Calculated properties

DFT (PBEsol) gives anatase TiO2 (110) (I4_1/amd, No. 141) (4.0 Å slab) an ionization potential of 6.01 eV. As measured, TiO2 (anatase, I41/amd) has an ionisation energy of 7.3 eV (valence band maximum relative to vacuum).

r2SCAN meta-GGA predicts that ordered PbS0.5Se0.5 (11-20) (P3m1, No. 156) (10.1 Å slab) has a computed band gap of 1.75 eV. In the lab, bulk PbS0.5Se0.5 (alloy, Fm-3m) shows a band gap of 0.33 eV (300 K).

MACE-MPA-0 (machine-learned potential) gives rhombohedral NaNbO3 (R3c, No. 161) a volume of 12.6 Å³ per atom. Measurements on it find a volume of 11.93 Å³/atom (84 K, diffraction).

DFT (PBEsol) gives nitrogen-site oxygen (O_N) in BC2N (P222_1, No. 17) (1-in-8 doping, with -0.8% equibiaxial strain parallel to (010)) a substitution energy of 1.28 eV.

PET-OMAD-S+D3(BJ) (machine-learned potential) gives SnPt2S6 (C2/m, No. 12) (remark: doubtful: it relaxed to a cell whose proportions differ from the given one's by over 8%; without LO-TO splitting) a highest zone-center phonon frequency of 344 cm⁻¹.

PET-OMAD-S (machine-learned potential) predicts that VGe2Sb (R3m, No. 160) (remark: without LO-TO splitting) has a highest zone-center phonon frequency of 260 cm⁻¹.

DFT (PBEsol) predicts that Al substituting for Ni in L12 MnNi3 (Pm-3m) (8.33% Al) has a lattice constant a of 3.527 Å, a mean distance from the doped site to its 12 nearest neighbours of 2.514 Å and a change in volume per atom of 1.896 %.

DFT (PBEsol) gives α-quartz SiO2 (0001) (P3_221, No. 154) (7.3 Å slab) a computed smallest direct gap of 3.671 eV. In experiments on bulk SiO2 (P42/mnm), the optical gap is 8.75 eV (single crystal, 290 K, optical absorption threshold).

DFT (PBE) predicts that arsenic-site tin (Sn_As) in Li2BiAsO6 (R3, No. 146) (substituted fraction x = 1/4) has a net spin moment of the cell of 1 μB and a largest spin moment on one atom of 0.100 μB.

DFT (PBEsol) gives the (010) surface of Au2O3 (Fdd2) (6.4 Å film) an electron affinity of 6.42 eV.

PET-MAD-S 1.6 (machine-learned potential) predicts that Ag substituting for Mg (site 2 of 3) in Mg3PAs (Pm) (1 in 18) has a substitution energy of 1.70 eV.

r2SCAN meta-GGA predicts that PtSn3P2 (P1) has a density of states within about 0.4 eV of the Fermi level of 0.129 states/eV per atom.